DFT results

According to MACE-MPA-0 (machine-learned potential), IrCu₃Al₄ (Cmmm) has a formation energy of -0.4 eV/atom.
According to PBEsol, VPt₃ (P6₃/mmc) has a formation energy of -0.5 eV/atom. As measured, VPt3 (I4/mmm) has a formation enthalpy of -110 kJ/mol, or -0.284 eV/atom (direct synthesis calorimetry at 1473 K).
At the PBEsol level, Ba₂GaSn₂ (Cmc2₁) shows a formation energy of -0.5 eV/atom.
At the RPA@r2SCAN level, VNi₃Si₂ (P-6m2) shows a formation energy of -0.2 eV/atom.